Calculated properties

1. Rb5LiSOTe [P4mm, No. 99]: evGW0@r²SCAN calculated band gap E<sub>g</sub> 2.98 eV
2. Ga<sub>3</sub>InAsSb<sub>3</sub> [R3m, no. 160], -1.5% biaxial strain in the (0001) plane: PBEsol lowest ω<sub>opt</sub>(Γ) (< 0 if imaginary) 29.80 cm^-1
3. CaAu2 [Imma]: PET-OMat-S (machine-learned potential) cell volume per atom 23.0 Å³/atom [measured: volume = 21.88 Å³/atom (diffraction)]
4. In<sub>4</sub>PAs<sub>2</sub>Sb [I-42m, no. 121]: PET-OMat-S (machine-learned potential) bulk elastic modulus 47 GPa
5. Co<sub>2</sub>LuGe<sub>2</sub> [I4/mmm, no. 139], -3% uniaxial strain along [001]: MACE-MPA-0 (machine-learned potential) lowest ω<sub>opt</sub>(Γ) (< 0 if imaginary) 83.73 cm^-1
6. NaKSe [P4/nmm, no. 129]: GAM lowest ω<sub>opt</sub>(Γ) (< 0 if imaginary) 67.15 cm^-1, average high-frequency dielectric constant 3.812, long-wavelength refractive index n<sub>∞</sub> averaged over polarisation directions 1.952, Δn (n<sub>e</sub> − n<sub>o</sub>) -0.012
7. AlGaYLa [F-43m, no. 216]: PBEsol+SOC calculated band gap E<sub>g</sub> 0.00 eV
8. HfNb3P2 [I4mm]: WC (remark: doubtful: it includes the strain energy of another functional's geometry) E<sub>f</sub> -0.85 eV atom⁻¹